Computed values

At the PBEsol level, InAlPBi (R3m) (-1.5% biaxial strain in the (0001) plane) shows a lattice constant a of 4.257 Å, a length of lattice vector c of 21.27 Å, a theoretical density of 5.696 g/cm3, a mean nearest-neighbor separation of 2.494 Å, a minimum first-shell distance around P of 2.359 Å and a maximum distance from P to its first-shell neighbors of 2.586 Å.
According to PBE, InAuPdPt (Pmm2) (-0.5% biaxial strain in the (001) plane) has a lattice constant a of 3.018 Å, a unit-cell edge length b of 3.809 Å, a length of lattice vector c of 5.971 Å, a theoretical density of 14.84 g/cm3, a mean nearest-neighbor separation of 2.842 Å and a minimum first-shell distance around Pd of 2.843 Å.
Experiment gives ZnCr2S4 (kalininite, spinel, Fd-3m) a density of 4.045 g/cm³ (natural mineral with minor Cu, V and Sb, calculated from X-ray cell). Experiment gives ZnCr2S4 (spinel, Fd-3m) a = 9.986 Å. At the PBE level, spinel ZnCr2S4 (Fd-3m) (spins alternating (001) planes) shows a lattice constant a of 10.01 Å, a theoretical density of 3.944 g/cm3 and a mean nearest-neighbor separation of 2.359 Å.
According to PBEsol, SnGe3 (P6_3mc) (-0.5% biaxial strain in the (0001) plane) has a lattice constant a of 4.146 Å, a length of lattice vector c of 13.71 Å, a theoretical density of 5.478 g/cm3, a mean nearest-neighbor separation of 2.510 Å, a minimum first-shell distance around Sn of 2.588 Å and a maximum distance from Sn to its first-shell neighbors of 2.638 Å.
At the PBE level, TiZrHf2O8 (Pmm2) (+1% biaxial strain in the (001) plane) shows a lattice constant a of 4.011 Å, a unit-cell edge length b of 6.431 Å, a length of lattice vector c of 9.370 Å, a theoretical density of 4.288 g/cm3, a mean nearest-neighbor separation of 1.946 Å and a minimum first-shell distance around Zr of 1.967 Å.
According to rVV10, NbWS2Te2 (P3m1) (-3% uniaxial strain along [11-20]) has a lattice constant a of 3.470 Å, a length of lattice vector c of 13.42 Å, a theoretical density of 7.209 g/cm3, a mean nearest-neighbor separation of 2.571 Å, a minimum first-shell distance around W of 2.462 Å and a maximum distance from W to its first-shell neighbors of 2.778 Å.
According to PBE, InNi2Er2 (P4/mbm) has a lattice constant a of 7.338 Å and a length of lattice vector c of 3.612 Å.
According to r2SCAN, Sn4LiNaAs4 (P2/m) (+1.6% biaxial strain in the (001) plane) has a lattice constant a of 7.081 Å, a unit-cell edge length b of 4.062 Å, a length of lattice vector c of 9.120 Å, a theoretical density of 5.246 g/cm3, a mean nearest-neighbor separation of 2.759 Å and a minimum first-shell distance around As of 2.698 Å.
According to PBE, Ni2Sc3GeSi2 (Cmcm) has a lattice constant a of 3.988 Å, a unit-cell edge length b of 9.756 Å and a length of lattice vector c of 13.17 Å.
In experiments on unstrained FeCuBaYO5 (P4mm), a = 3.871, c = 7.663 Å (powder XRD). At the PBEsol level, FeCuBaYO5 (P4mm) (-1.2% biaxial strain in the (001) plane) shows a lattice constant a of 3.809 Å, a length of lattice vector c of 7.658 Å, a theoretical density of 6.360 g/cm3, a mean nearest-neighbor separation of 2.045 Å, a minimum first-shell distance around O of 1.843 Å and a maximum distance from O to its first-shell neighbors of 1.949 Å.
At the PBEsol level, Ga4CdZnO8 (F-43m) shows a lattice constant a of 8.503 Å, a theoretical density of 6.317 g/cm3, a mean nearest-neighbor separation of 2.005 Å, a minimum first-shell distance around Zn of 2.016 Å and a maximum distance from Zn to its first-shell neighbors of 2.016 Å.
When LiNiO2 (R-3m) is measured, a = 2.88, c = 14.2 Å (rhombohedral, hexagonal axes) and the density is 4.81 g/cm³ (rhombohedral CsCl2I type). According to PBEsol, layered LiNiO2 (R-3m) has a lattice constant a of 2.858 Å, a length of lattice vector c of 13.99 Å, a theoretical density of 4.916 g/cm3, a mean nearest-neighbor separation of 1.984 Å, a minimum first-shell distance around Ni of 1.946 Å and a maximum distance from Ni to its first-shell neighbors of 1.946 Å.
According to PBEsol, Ga2PAs (P3m1) (-1.5% biaxial strain in the (0001) plane) has a lattice constant a of 3.850 Å, a length of lattice vector c of 6.486 Å, a theoretical density of 4.894 g/cm3, a mean nearest-neighbor separation of 2.367 Å, a minimum first-shell distance around As of 2.397 Å and a maximum distance from As to its first-shell neighbors of 2.449 Å.
According to PBE, Ca2ZrTiO6 (P4/mmm) (at 9 GPa) has a lattice constant a of 3.968 Å, a length of lattice vector c of 7.870 Å, a theoretical density of 4.225 g/cm3, a mean nearest-neighbor separation of 2.095 Å, a minimum first-shell distance around Ti of 1.875 Å and a maximum distance from Ti to its first-shell neighbors of 1.984 Å.
According to PBE, Al3BN4 (Cm) has a lattice constant a of 10.91 Å, a unit-cell edge length b of 3.010 Å, a length of lattice vector c of 5.203 Å, a theoretical density of 3.242 g/cm3, a mean nearest-neighbor separation of 1.740 Å and a lattice angle β of the conventional cell of 117.6 °.
At the r²SCAN+D3(BJ) level, Bi2OSe2 (P4/nmm) shows a lattice constant a of 4.039 Å, a length of lattice vector c of 14.63 Å, a theoretical density of 8.241 g/cm3 and a mean nearest-neighbor separation of 2.580 Å.